GaBAsP (#160), under uniaxial strain of +1.5% in the [1-100] direction, other dimensions fixed by r2SCAN+rVV10 (remark: without LO-TO splitting) → top zone-centre optical mode 714 cm-1
Cs2RbBiF6 (Fm-3m), on the lattice of Cs2RbYF6 by PET-MAD-S 1.6 (machine-learned potential) (remark: without LO-TO splitting) → top zone-centre optical mode 477 cm-1
K2Mg2SbBi (P4mm) by GGA-PBE (remark: without LO-TO splitting) → top zone-centre optical mode 250 cm-1
CdZnSSe (#160), (0001) biaxial strain, ε = -0.5% by Stillinger-Weber (force field) (remark: without LO-TO splitting) → top zone-centre optical mode 428 cm-1
ZrVN2 (#166) by PET-OMAD-S (machine-learned potential) (remark: without LO-TO splitting) → top zone-centre optical mode 586 cm-1
NbSi (#65) by MACE-MPA-0 (machine-learned potential) (remark: without LO-TO splitting) → top zone-centre optical mode 331 cm-1
AgH2AlCO5 (#74) by MACE-MPA-0 (machine-learned potential) (remark: without LO-TO splitting) → top zone-centre optical mode 3331 cm-1
NaTe2O6 (#227) by GGA-PBE (remark: without LO-TO splitting) → top zone-centre optical mode 560 cm-1
TiLi2Al (#225) by PET-OMat-S (machine-learned potential) (remark: without LO-TO splitting) → top zone-centre optical mode 454 cm-1
Ga4Te2SeS (#156) by PBE+D3(BJ) (remark: without LO-TO splitting) → top zone-centre optical mode 300 cm-1
cubic monostrontium ruthenate (#221) by GGA-PBE (remark: without LO-TO splitting) → top zone-centre optical mode 560 cm-1
tetragonal lanthanum oxide chloride (#129) by GGA-PBE (remark: without LO-TO splitting) → top zone-centre optical mode 448 cm-1
ZrNCl, sheet, +2.4% biaxial strain in its plane by WC (remark: without LO-TO splitting) → top zone-centre optical mode 602 cm-1
rock salt columbium carbide (#225), under 1.5 GPa by GGA-PBEsol (remark: without LO-TO splitting) → top zone-centre optical mode 550 cm-1; vs experiment: NbC (Fm-3m) at ambient pressure: zone-centre TO phonon = 17 THz (zone-centre optical mode, TO and LO not distinguished)
Ru11Rh (#25) by SevenNet-l3i5 (machine-learned potential) (remark: without LO-TO splitting) → top zone-centre optical mode 236 cm-1
rutile (titanium(IV) oxide), (001) biaxial strain, ε = -1% by GGA-PBEsol (remark: without LO-TO splitting) → top zone-centre optical mode 815 cm-1; vs experiment: unstrained TiO2 (rutile, P42/mnm): highest zone-centre phonon = 826 cm⁻¹ (B2g, highest Raman-active mode)
B1 lanthanum monoselenide by GGA-PBEsol (remark: without LO-TO splitting) → top zone-centre optical mode 188 cm-1
zinc-blende GaSb (F-43m) by GGA-PBE (remark: without LO-TO splitting) → top zone-centre optical mode 218 cm-1; vs experiment: highest zone-centre phonon = 225.6 cm⁻¹ (zinc blende, Raman scattering)
SnBr2, sheet by LDA (remark: without LO-TO splitting) → top zone-centre optical mode 178 cm-1
hcp Hf (P63/mmc) by r²SCAN (remark: without LO-TO splitting) → top zone-centre optical mode 90 cm-1
Be2InN2Cl (#187), at the lattice parameters of Be2YN2Cl by GGA-PBE (remark: without LO-TO splitting) → top zone-centre optical mode 727 cm-1
Ga2SbAs (P3m1) by PET-OMat-S (machine-learned potential) (remark: without LO-TO splitting) → top zone-centre optical mode 233 cm-1
HgCdSb (F-43m), on the lattice of AgCdSb by PET-OMat-S (machine-learned potential) (remark: without LO-TO splitting) → top zone-centre optical mode 124 cm-1
tungsten(IV) sulfide, sheet, biaxially strained in plane by +3% by PET-OMAD-S (machine-learned potential) (remark: without LO-TO splitting) → top zone-centre optical mode 416 cm-1
antifluorite dimagnesium silicide by GGA-PBEsol (remark: without LO-TO splitting) → top zone-centre optical mode 281 cm-1; vs experiment: highest zone-centre phonon = 267 cm⁻¹ (at 300 K)
HfTaSe4 (#10), (100) biaxial strain, ε = -2.4% by PBE+D3(BJ) (remark: without LO-TO splitting) → top zone-centre optical mode 253 cm-1
zinc-blende CdTe (F-43m), +3% biaxial strain in the (111) plane by GGA-PBEsol (remark: without LO-TO splitting) → top zone-centre optical mode 137 cm-1; vs experiment: unstrained CdTe (F-43m): highest zone-centre phonon = 141 cm⁻¹ (Raman scattering)
CuAu-ordered Al0.5Ga0.5As by PBEsol+D3 (remark: without LO-TO splitting) → top zone-centre optical mode 373 cm-1
Al6P5As (#156) by PET-MAD-S 1.6 (machine-learned potential) (remark: without LO-TO splitting) → top zone-centre optical mode 482 cm-1
ordered In0.5Ga0.5N (#115), -3% biaxial strain parallel to (001), zero out-of-plane strain by SevenNet-0 (machine-learned potential) (remark: without LO-TO splitting) → top zone-centre optical mode 636 cm-1
GaAl2Sb3 (Imm2) by GGA-PBEsol (remark: without LO-TO splitting) → top zone-centre optical mode 314 cm-1
MoSSe, sheet by GGA-PBE (remark: without LO-TO splitting) → top zone-centre optical mode 427 cm-1